PET-OMat-S (machine-learned potential) predicts that La3Pt2NiIn3 (No. 189) has an elastic constant C44 of 39.55 GPa, a Poisson's ratio (Hill average) of 0.324, a longitudinal speed of sound in a polycrystal of 3.584 km/s, a transverse speed of sound in a polycrystal of 1.829 km/s and an elastic Debye temperature of 212.1 K.

HISS gives a (101) slab of Cu2CoBr4 (No. 121) (film 14.8 angstroms in thickness) a magnetic moment of 0.43 μB per atom.

PET-OMAD-S (machine-learned potential) predicts that a (001) slab of PdCu2 (No. 139) (film 17.8 angstroms in thickness) has a surface energy of 1.93 J/m².

TM gives a (110) slab of antifluorite Rb2O (film 19.0 angstroms in thickness) (remark: doubtful: it includes the strain energy of another functional's geometry) a surface energy of 0.34 J/m².

GGA-PBEsol gives CoNiGe (Pmc21) a density of states within about 0.4 eV of the Fermi level of 0.836 states/eV per atom.

HSE gives a (11-20) slab of RbCaCO3F (No. 187) (film 12.8 angstroms in thickness) an electron affinity of 1.27 eV.

HSE gives the (10-10) surface of CaCu2Al (P63/mmc) (3.6 Å film) a density of states within about 0.2 eV of the Fermi level of 0.436 states/eV per atom.

HSE predicts that the neutral Vac_Pt defect (6-fold site) in CaCu5-type SrPt5 (in the strontium-rich limit, using a cell of 36 atoms) (remark: doubtful: it includes the strain energy of another functional's geometry) has a formation energy of 0.48 eV.

r2SCAN+D3(BJ) predicts that ordered Hf0.8Ti0.2S0.2Se1.8 (No. 8) has a hole mass (harmonic mean over directions) of 0.256 m_e.

r²SCAN predicts that a (11-20) slab of AuCoO2 (No. 166) (film 10.0 angstroms in thickness) has a work function of 4.92 eV.

r2SCAN+D3(BJ) predicts that ordered In0.5Ga0.5Se (No. 187) has a lattice constant a of 3.883 Å and a lattice constant c of 33.01 Å.

DD-r2SCANH predicts that Fe substituting for Cd in CdP2 (Pna21) (25% Fe) has a calculated widest gap near the Fermi level of 1.599 eV, a calculated gap between filled and empty levels of 1.599 eV, a net spin moment of the cell of 4 μB and a largest spin moment on one atom of 3.480 μB. Experimentally, undoped CdP2 (P43212) has a band gap of 2.06 eV (single crystal, 300 K).